[MACE-MPA-0 (machine-learned potential)] IrNi5 (space group P-62m): average volume per atom = 11.6 A^3/atom
[optB88-vdW] Cu2Ge3Se5 (space group R-3m) (remark: doubtful: it includes the strain energy of another functional's geometry): E_form = -0.17 eV/atom
[HSE06 hybrid DFT] Pd6HfGe4 (space group P-6m2): E_form = -0.69 eV/atom
[PET-OMat-S (machine-learned potential)] Pb6STe5 (space group C2/m), -1% biaxial strain in the (010) plane: average volume per atom = 33.6 A^3/atom
[PET-OMat-S (machine-learned potential)] Pt5NiPdSi2 (space group I-4m2): average volume per atom = 16.2 A^3/atom
[r2SCAN meta-GGA] barium hafnium sulfide (BaHfS3) (space group R-3): median optical excitation energy = 6.019 eV
[DFT (PBEsol)] ScCr4C4 (space group I4/m), at 2 GPa: average volume per atom = 9.8 A^3/atom
[rev-vdW-DF2] NiPt3O8 (space group P-3m1), +2.25% biaxial strain in the (0001) plane: directionally averaged hole effective mass (harmonic mean) = 2.728 m_0, total energy per atom referenced to zero strain = 13.41 meV/atom, ⟨σ∥⟩ (tension positive) = 8.472 GPa
[HSE06 hybrid DFT] Pb2CdBeS4 (space group P3m1): density = 5.235 g cm⁻³, mean NN distance = 2.488 angstrom, cell length a = 3.966 angstrom, lattice constant c = 15.46 angstrom, mean radius of the first coordination shell around the sulfur site = 2.610 angstrom
[r2SCAN+D3(BJ)] CuO2F (space group C2221), -3% biaxial strain in the (001) plane (remark: doubtful): cell length a = 5.522 angstrom
[MS0] TlLiHgTe2 (space group I-4m2): average volume per atom = 29.6 A^3/atom
[rev-vdW-DF2] InGaS3 (space group Cmc21), -0.5% uniaxial strain along [001]: directionally averaged hole effective mass (harmonic mean) = 0.768 m_0, total energy per atom referenced to zero strain = 0.225 meV/atom, stress along the uniaxial loading direction (positive for tension) = -0.528 GPa
[MACE-MPA-0 (machine-learned potential)] W5SiN6 (space group P3m1): softest optical mode frequency at q = 0 (negative if unstable) = 40.15 cm^-1
[HSE12s+SOC] Ti3Pd5 (space group P4/mmm), at 10 GPa: average volume per atom = 14.5 A^3/atom
[LDA+U] FeN (space group I4/mmm): average volume per atom = 9.2 A^3/atom [lab value: FeN (F-43m): volume 9.99 Å³/atom (diffraction)]
[DFT (PBEsol)] Ga4Al2As3Bi3 (space group P3m1), +3.6% shear strain between [11-20] and [0001]: total energy per atom referenced to zero strain = 2.670 meV/atom, τ = 0.873 GPa
[DFT (PBEsol)] MgCdSe2 (space group P-6m2): E_form = -0.82 eV/atom
[HSE06+BSE] NaYbF3 (space group Pm-3m): EB of the lowest-lying direct exciton = 1.416 eV, optical gap (lowest bright exciton) = 5.691 eV, strong-absorption onset (α = 10 μm⁻¹) = 5.523 eV, reflectance (589 nm) = 3.735 %, index of refraction n for 589 nm light = 1.479
[r2SCAN meta-GGA] Cu2ZnSi2 (space group C2/m), -2% biaxial strain in the (001) plane: calculated band gap = 0.00 eV
[r2SCAN meta-GGA] NiAg2Cu4 (space group R3m), at 15 GPa: cell length a = 2.595 angstrom, lattice constant c = 43.40 angstrom, density = 10.40 g cm⁻³, mean NN distance = 2.476 angstrom, minimum distance from Ni to its nearest neighbors = 2.411 angstrom, longest Ni–X distance (X = first-shell neighbor) = 2.627 angstrom
[DFT (PBEsol)] Hf2RhCu3Al2 (space group P3m1): E_form = -0.49 eV/atom
[r2SCAN meta-GGA] LaHfSbO6 (space group P312), +0.5% biaxial strain in the (11-20) plane: calculated band gap = 4.06 eV
[DFT (PBEsol)] Pb2Zn3S5 (space group R3m), at 4.5 GPa: average volume per atom = 22.3 A^3/atom
[EAM (force field)] WCo3Ni4 (space group I4/mmm): isotropic shear modulus μ (Hill approximation) = 47.98 GPa, VRH Young's modulus = 132.9 GPa, stiffness matrix element C11 = 204.8 GPa, stiffness matrix element C12 = 194.8 GPa, stiffness matrix element C13 = 179.6 GPa, stiffness matrix element C33 = 211.1 GPa